Simulation summary

[optB86b-vdW] B3S3Cl3 (P6_3/m): theoretical band-gap energy = 3.66 eV
[r²SCAN] LaY35UMo5O72 (P1): ΔHf = -3.58 eV/atom
[r2SCAN+D4] GeI2 (P-3m1): V/N = 36.3 Å^3/atom; vs experiment: GeI2 (P-6m2): volume = 32.94 Å³/atom (diffraction)
[r²SCAN] titanium monosilicide(100) (P2_13) (remark: perhaps lowered by a distortion): surface formation energy = 1.31 J/m²
[r²SCAN] Ni3Pt5 (P-3m1) (remark: the magnetic order is undecided): net spin moment = 0.50 μ_B/atom
[HSE06+D3] In3P3Se4S8 (C2): theoretical minimum vertical gap between the valence and conduction bands = 3.15 eV
[the study of doping limits (r2SCAN+rVV10, against HSE06's band edges)] BaMgSbF (P4/nmm): Fermi-level limit for hole doping, measured upward from the top of the valence band = 0.01 eV, n-type Fermi-level limit below EC = -0.23 eV
[r²SCAN] La2Mg16Al (R3m): shear modulus = 35 GPa, Young's modulus = 81 GPa